Task: estimate the GW (G0W0 from r2SCAN) result for AlSiCN (P3m1, no. 156) (4 GPa).
Answer: computed minimum direct band gap 6.029 eV

Task: estimate the r2SCAN+D3(BJ) result for CuAu-ordered Ga0.5Al0.5N (5 GPa).
Answer: computed minimum direct band gap 3.608 eV

Q: What does HSE06 give for NaCaLuH6 (P-6) (-1.5% biaxial strain in the (0001) plane)?
A: The computed minimum direct band gap is 4.810 eV.

Q: What does AM05 give for AuS (C2/m, no. 12)?
A: The computed minimum direct band gap is 1.428 eV.

Q: What does DD-RSH-CAM give for ZnInPS (R3m)?
A: The computed minimum direct band gap is 1.915 eV.

Task: estimate the HSE03 result for Pb3HgSe2Te2 (R-3m, no. 166).
Answer: computed minimum direct band gap 0.965 eV and directional harmonic mean hole mass ⟨1/m_h*⟩⁻¹ 0.700 mₑ

Q: What does HSE06 give for KNaLi2Te2 (P4mm)?
A: The computed minimum direct band gap is 2.810 eV.

Task: estimate the PBEsol result for Tl3VO4 (Imm2, no. 44) (-1.5% strain applied along the [100] axis).
Answer: computed minimum direct band gap 2.462 eV

Task: estimate the HSE06 result for ordered Mg0.2Zn0.8Se0.6Te0.4 (Cm, no. 8) ((001) biaxial strain, ε = -2%).
Answer: computed minimum direct band gap 2.205 eV

Q: What does HSE06+D3(BJ) give for HfSnS4 (P3m1, no. 156) ((0001) biaxial strain, ε = +1.5%)?
A: The computed minimum direct band gap is 2.708 eV.

Task: estimate the HSE06 result for ordered Mg0.4Zn0.6Se0.8Te0.2 (R3m, no. 160).
Answer: computed minimum direct band gap 1.547 eV

Task: estimate the HSE06 result for Li3TaSSe3 (R3m).
Answer: computed minimum direct band gap 3.999 eV

Task: estimate the r2SCAN+D4 result for ordered Mg0.4Cd0.6Te (I-4m2, no. 119) (+2.4% strain applied along the [100] axis).
Answer: computed minimum direct band gap 1.778 eV
As measured, Mg0.4Cd0.6Te (alloy, F-43m) has a band gap of 2.35 eV (film, 5 K).

Task: estimate the HSE06 result for LaSi2NbO8 (I-4m2).
Answer: computed minimum direct band gap 3.888 eV

Task: estimate the HSE06+D3(BJ) result for ordered W0.5Mo0.5S1.5Se0.5 (P3m1, no. 156) (uniaxial [0001] strain of +3.6%, laterally clamped).
Answer: computed minimum direct band gap 1.455 eV

Task: estimate the PBEsol result for RbInW2O8 (P-3m1, no. 164).
Answer: computed minimum direct band gap 4.668 eV

Task: estimate the LDA result for SrIn2O4 (Fd-3m, no. 227).
Answer: computed minimum direct band gap 1.791 eV
Experiment gives SrIn2O4 (tunnel structure, Pnma) a band gap of 3.6 eV.

Task: estimate the TASK result for GeH3Cl (Cmc21, no. 36) (4.5 GPa).
Answer: computed minimum direct band gap 6.389 eV

Q: What does DD-r2SCANH give for YSc5WO12 (P1, no. 1) ((001) biaxial strain, ε = +1%)?
A: The computed minimum direct band gap is 5.458 eV.

Task: estimate the HSE12s result for Sc6AlN7 (Immm, no. 71) (biaxially strained by +1.6% in the (001) plane, cell otherwise fixed).
Answer: computed minimum direct band gap 1.669 eV, elastic strain energy 9.712 meV per atom and average in-plane stress (tensile positive) 8.670 GPa

Task: estimate the r2SCANh result for Na2SrSbF (P4/mmm, no. 123) (in the Na2SrBiF lattice).
Answer: computed minimum direct band gap 1.947 eV

Q: What does HSE06 give for ordered In0.4Al0.6N (R3m, no. 160)?
A: The computed minimum direct band gap is 2.107 eV.

Q: What does LDA (VWN) give for ZrS2 (R-3m, no. 166) ((0001) biaxial strain, ε = +1%)?
A: The computed minimum direct band gap is 1.307 eV.

Task: estimate the LDA result for Sr2RuH6 (Fm-3m, no. 225).
Answer: computed minimum direct band gap 2.199 eV